| formula | space group | system | theory | remark | result | expt. |
|---|---|---|---|---|---|---|
| orthorhombic ZrTiSi4 (010) | Amm2 | film thickness 5.4 Å | revPBE | - | workfunction 4.25 eV | - |
| orthorhombic WTe2 | Pmn21 | freestanding sheet, 2 ML | rVV10 | - | workfunction 4.54 eV | WTe2 (Pmn21): work function = 4.9 eV ((001) face, laser ARPES) |
| tetragonal Zr3Ga2 (100) | P4/mbm | film thickness 7.3 Å | LDA | doubtful: it includes the strain energy of another functional's geometry | surface energy 2.30 J m⁻² | - |
| Mo4SSe7 | P3m1 | neutral Mo interstitial, 36-atom cell | r2SCAN+rVV10 | - | maximum atomic displacement in the host lattice 0.285 Å | - |